* FeCo2Ni5 (Cmmm): DFT (r2SCAN) atomic volume 10.8 Å3/atom
* Ti3Ge2 (P4/mbm): DFT-PBEsol atomic volume 15.6 Å3/atom
* AcCdPO (P4/nmm): SevenNet-0 (machine-learned potential) atomic volume 21.4 Å3/atom
* ZnCu (Fd-3m): optPBE-vdW atomic volume 13.4 Å3/atom [lab value: ZnCu (Pm-3m): volume 12.77 Å³/atom (diffraction)]
* Ca2MgSe3 (Immm): hybrid DFT (HSE06) atomic volume 24.3 Å3/atom
* Sr2Y2Au2Se3S3 (Pm): DFT (r2SCAN) atomic volume 25.2 Å3/atom
* MnCrPt6 (P4/mmm): DFT (LDA) atomic volume 14.1 Å3/atom
* ScAlSe3 (Cmc21): HSE06+D3 atomic volume 23.8 Å3/atom
* thallium(I) hexafluoroantimonate (C2/m): DFT-PBEsol atomic volume 19.4 Å3/atom
* Ni3Si4 (C2/m): DFT (r2SCAN) atomic volume 12.5 Å3/atom
* CuHgSI (Pna21): PET-MAD-S 1.6 (machine-learned potential) atomic volume 26.5 Å3/atom [lab value: volume 26.11 Å³/atom (diffraction)]
* Ba3CaMg2 (P4/mmm): DFT (r2SCAN) atomic volume 46.3 Å3/atom